With HSE06+D3, we obtain for S₁₆W₇Zr (R3m, rhombohedral) a volume of 17.0 Å³/atom.

With DFT (r2SCAN), we obtain for PrMoO4 (C2/c) a volume of 13.5 Å³/atom.

With DFT (r2SCAN), we obtain for CdRe₂Ti₃ (P4/mmm, tetragonal) a volume of 16.3 Å³/atom.

Calculations on Cr₇Ho₈O₃₂Ta (I4̄2m, tetragonal) with r²SCAN+U yield a volume of 13.1 Å³/atom.

Calculations on MgTi12Ni4Al8C4 (F-43m) (no spin) with DFT (r2SCAN) yield a volume of 13.2 Å³/atom.

Calculations on Cs16IF15 (Fm-3m) with HSEsol yield a volume of 25.4 Å³/atom.

With DFT (r2SCAN), we obtain for Nb₄NiS₈ (P6₃/mmc, hexagonal) a volume of 17.9 Å³/atom.

Calculations on ordered BiTe₀.₅Se₂.₅ (Cmcm, orthorhombic) with r²SCAN+rVV10 yield a volume of 33.4 Å³/atom.

With r²SCAN+rVV10, we obtain for Bi₂La₄O (I4mm, tetragonal) a volume of 29.7 Å³/atom.

With DFT (r2SCAN), we obtain for Na₂Se₃Sn₂ (P2₁/c, monoclinic) a volume of 28.6 Å³/atom.

Calculations on half-Heusler BiCoHf with r²SCAN+rVV10 yield a volume of 19.1 Å³/atom.

Calculations on Ca2BiO2(AsO4) (Cmc21) with DFT (r2SCAN) yield a volume of 14.7 Å³/atom. In the lab, it shows a volume of 14.75 Å³/atom (diffraction).

Calculations on Bi₂MoO₁₀Te₂ (C2/c, monoclinic) with r²SCAN+rVV10 yield a volume of 14.3 Å³/atom.

With DFT (r2SCAN), we obtain for IrNb₅ (Cmmm, orthorhombic) a volume of 17.2 Å³/atom.

Calculations on ordered Cd₀.₈₇₅Zn₀.₁₂₅Te (F4̄3m, cubic) with r²SCAN+rVV10 yield a volume of 33.7 Å³/atom.

With r²SCAN+rVV10, we obtain for O₂Sb₂Te (I4/mmm, tetragonal) a volume of 18.4 Å³/atom.